Simulation summary

According to DFT-PBEsol, Li1 Na1 Se3 Zr1 (C2/m, monoclinic) ((001)-plane biaxial strain: -1.6%) has a cell volume per atom of 21.3 Å3/atom.

At the DFT-HSE06 level, ordered GaP0.25As0.75 (P-43m, cubic) shows a theoretical band gap Eg of 1.65 eV. In experiments on GaP0.25As0.75 (alloy, F-43m), the band gap is 1.72 eV (film, photoluminescence).

At the DFT-HSE06 level, ordered Sr3Sn0.5Ge0.5O (Fm-3m, cubic) shows a cell volume per atom of 26.5 Å3/atom.

At the DFT-HSE06 level, Ca4 Cd1 Se6 Sr1 (C2/m, monoclinic) shows a theoretical minimum direct band gap of 2.893 eV.

At the LAK level, C1 Ge1 Si2 (P-4m2, tetragonal) shows a density of states N(E) averaged over approximately EF ± 0.4 eV of 0.097 states/eV per atom.

According to DFT-r2SCAN, Cu2 La1 Sn3 (P6/mmm, hexagonal) has a theoretical band gap Eg of 0.00 eV.

At the RPA@r²SCAN level, B1 C1 Hf2 (Amm2, orthorhombic) shows an E_form of -0.48 eV per atom.

According to GW (G0W0@PBEsol), Au2 S1 (Pn-3m, cubic) (at a pressure of 2 GPa) has a theoretical band gap Eg of 2.70 eV.

According to PET-OMat-S (machine-learned potential), As2 Bi1 Ca3 H3 Zn3 (R3, rhombohedral) (remark: without LO-TO splitting) has a top zone-centre optical mode of 1261 1/cm.

At the DFT-HSE06 level, BaSrBeAs2 (Cmc21) shows a theoretical band gap Eg of 0.32 eV.

At the DFT-PBEsol level, Cu1 Te1 Y2 (R3m, rhombohedral) shows an E_form of -0.70 eV per atom.

At the DFT-PBEsol level, MgPtSi (P4/nmm) shows a cell volume per atom of 16.9 Å3/atom.

At the N12-SX level, Au1 La1 Mg1 Pt1 (R3m, rhombohedral) shows a density of states N(E) averaged over approximately EF ± 0.2 eV of 0.331 states/eV per atom and a Fermi-surface average of vF of 7.698 10⁵ m/s.

At the DFT-HSE06 level, Au2CoSnS4 (I-42m) shows a theoretical band gap Eg of 0.00 eV.

At the DFT-PBEsol level, WVSi2 (P-6m2) shows an incompressibility of 204 GPa.

At the DFT-PBEsol level, Ba1 N6 (Fddd, orthorhombic) shows an incompressibility of 33 GPa. Experiment gives Ba1 N6 (P21/m) a bulk modulus of 42 GPa.

At the PBEsol+D3(BJ) level, Ca1 Mg7 Se8 (F-43m, cubic) shows an electron band mass of 0.20 m₀.

At the DFT-HSE06 level, Cd1 F6 Pb1 (R-3, rhombohedral) (remark: doubtful: it relaxed to a cell whose proportions differ from the given one's by over 8%) shows a cell volume per atom of 17.8 Å3/atom.

According to PET-OMat-S (machine-learned potential), Al4 Bi1 Ga1 P4 (R3m, rhombohedral) has an E_form of -0.37 eV per atom.

According to DFT-PBEsol, Mg1 Sb2 Sr2 (Cmc2_1, orthorhombic) has an incompressibility of 33 GPa.

According to DFT-PBEsol, As4 Os1 Ru1 (P2/m, monoclinic) has a lowest optical phonon frequency at Γ (imaginary shown as negative) of 130.9 1/cm.

According to DFT-r2SCAN, TlInRuH6 (P312) has a lowest optical phonon frequency at Γ (imaginary shown as negative) of 32.22 1/cm.

At the DFT-PBEsol level, Hf1 N1 Sc1 Sn1 (P-6m2, hexagonal) shows a ρ(300 K) of 20.0 μΩ-cm.

At the HSE06+BSE level, Ge1 O4 Zr1 (I4_1/a, tetragonal) ((100)-plane biaxial strain: +1.6%) shows a lowest direct exciton binding energy of 0.524 eV, a first bright exciton energy EX of 5.359 eV and a BSE refractive index at 589 nm of 2.196.